In the lab, unstrained SrTiO3 (Pm-3m) shows a band gap of 3.2 eV (powder, photoelectrochemical photocurrent spectrum). cubic perovskite strontium titanium trioxide (-1% [110] uniaxial strain) was studied in HSEsol, where its theoretical band gap equals 3.24 eV.
InGaAsSb (P3m1, #156) (at the lattice parameters of InAlAsSb) was studied in B3LYP, where its theoretical band gap equals 0.53 eV.